First-principles data

Ag4Au [I4/m], (110) surface, 4.5 Å film by r2SCAN => mean distance to the nearest neighbour 2.802 Å, distance between the film's outermost nuclei 3.321 Å, shortest distance between two atoms 2.793 Å
HfAuAl [P-62m] by PBEsol => lowest optical phonon at the zone centre (negative if imaginary) 74.49 cm⁻¹
Au5SrBa4 [P4/mmm] by r2SCAN => formation energy -0.76 eV/atom
ZrMoTe4 [Cm], sheet, 1 layer by r2SCAN+rVV10 => formation energy -0.45 eV/atom
AlAuS2 [P42/m], (101) surface, 4.2 Å film by mTASK => ionization potential 5.92 eV
Cu2CdSnS3Se [Cm], neutral Sn-on-S antisite (site 1 of 2), 32-atom cell, from the pure elements by r2SCAN+rVV10 (remark: doubtful: it includes the strain energy of another functional's geometry) => formation energy 2.72 eV
Rh7FeMn4Si4 [P-43m] by PET-OMat-S (machine-learned potential) => volume 13.1 Å³/atom
Cs2LiIrBr6 [P-3m1], Cl substituting for Br, 1 in 18 by HSE06 => substitution energy -0.30 eV
SnGe3 [R-3m] by AM05 => density of states within about 0.4 eV of the Fermi level 0.065 states/eV per atom
RuCo2Ag [P3m1], (11-20) surface, 7.9 Å film by HSE06 => density of states within about 0.2 eV of the Fermi level 0.382 states/eV per atom, spin polarisation near the Fermi level -7.63 %, largest spin moment on one atom 2.205 μB
WZr2Hf2C5 [R3m], Mo(Hf) (site 2 of 2), 1 in 6 by r2SCAN => lattice constant a 3.238 Å, lattice constant c 39.77 Å, mean distance from the doped site to its 6 nearest neighbours 2.255 Å, change in volume per atom -1.341 %
face-centered cubic iridium, Ta(Ir), 1 in 27 by r2SCAN => density of states within about 0.4 eV of the Fermi level 0.822 states/eV per atom
CN [Pnnm], Zn(C), 1 in 16 by LDA => calculated gap between filled and empty levels 1.415 eV
HfGe [Fm-3m] by HLE17 => density of states within about 0.4 eV of the Fermi level 0.259 states/eV per atom
Ga2In2N3As [R3m], Mg(In) (4-fold site), 1 in 8 by r2SCAN (remark: doubtful) => substitution energy -1.67 eV
orthorhombic germanium(II) selenide, Cu(Ge), 1 in 16 by HSE06 => calculated widest gap near the Fermi level 1.267 eV, calculated gap between filled and empty levels 0.000 eV [expt.: undoped GeSe (Pnma): band gap = 1.2 eV (optical)]